{"compound": "AgCdInSe3", "space_group": "I-42d", "method": "r²SCAN+rVV10", "density [g/cm^3]": 5.69, "E_compound − E_competing phases [meV per atom]": 3, "atomisation energy per atom [eV per atom]": 3.11}
{"compound": "trigonal Te", "method": "r²SCAN+rVV10, at 300 K with vibrations", "mean atomic volume at T = 300 K (r²SCAN, lattice vibrations included) [Å3/atom]": 34.87, "experiment": "volume = 34.00 Å³/atom (diffraction)"}
{"compound": "SrIn2As2", "space_group": "R-3m", "method": "r2SCAN", "rigidity modulus [GPa]": 32, "Young's modulus [GPa]": 79}
{"compound": "SrMgIn3", "space_group": "I-4m2", "method": "PBEsol", "square-wire resistivity ρ (w = 8 nm, T = 300 K) [μΩ-cm]": 37.1}
{"compound": "Sc2Ir3Al", "space_group": "Cmmm", "method": "r2SCAN", "compression modulus [GPa]": 200}
{"compound": "La2FeAlO6", "space_group": "R-3", "system": "temperature: 300", "method": "HSE06", "remark": "without scattering by spins", "largest principal value of the lattice thermal conductivity tensor at 300 K (HSE06, phonon BTE) [W/m·K]": 3.52, "isotopically pure mean κL at 300 K (HSE06, BTE) [W/m·K]": 3.17, "κL along a at 300 K (HSE06, BTE) [W/m·K]": 2.99, "lattice thermal conductivity κb at 300 K from HSE06 BTE calculations [W/m·K]": 2.99, "c-axis lattice thermal conductivity at 300 K from the Boltzmann transport equation with HSE06 [W/m·K]": 3.52}
{"compound": "AlAsO3", "space_group": "Pnma", "method": "r²SCAN+rVV10", "rigidity modulus [GPa]": 112, "Young's modulus [GPa]": 278}
{"compound": "Sr5NbN5", "space_group": "Pbcm", "system": "start: r²SCAN", "method": "G₀W₀@r²SCAN", "minimum direct G0W0 band gap (r2SCAN starting point) [eV]": 2.19, "r2SCAN-based G0W0 direct–fundamental gap difference [eV]": 0.00}
{"compound": "HfZr4O(31-1) surface", "space_group": "C2/c", "method": "r2SCAN", "surface energy γ [J/m^2]": 2.0}
{"compound": "SrCu2Ga", "space_group": "Fm-3m", "method": "r2SCAN", "computed bandgap [eV]": 0.0}
{"compound": "FeB-type HfSi", "space_group": "Pnma", "method": "r²SCAN, from the optical spectrum", "ωp,intra [eV]": 2.99}
{"compound": "InGeTe", "space_group": "R-3m", "method": "vdW-DF3-opt2", "density [g/cm^3]": 5.55, "E_compound − E_competing phases [meV per atom]": 41, "total density of states (TDOS) at EF [per eV per atom]": 0.03}
{"compound": "Sc7Ru2Te2", "space_group": "Imm2", "method": "r2SCAN", "density [g/cm^3]": 5.30, "E_compound − E_competing phases [meV per atom]": 21, "atomisation energy per atom [eV per atom]": 4.87, "total density of states (TDOS) at EF [per eV per atom]": 0.54}
{"compound": "ilmenite-type ZnTiO3", "method": "Meep, on r²SCAN with the gap of HSE06", "efficiency η of a metalens zone (λ = 532 nm) [%]": 43}
{"compound": "antifluorite Mg2Si", "method": "r²SCAN+rVV10", "compression modulus [GPa]": 59, "experiment": "bulk modulus = 57 GPa"}
{"compound": "BaPd2SnAs", "space_group": "P2_1/m", "method": "r2SCAN", "volume [Å3/atom]": 23}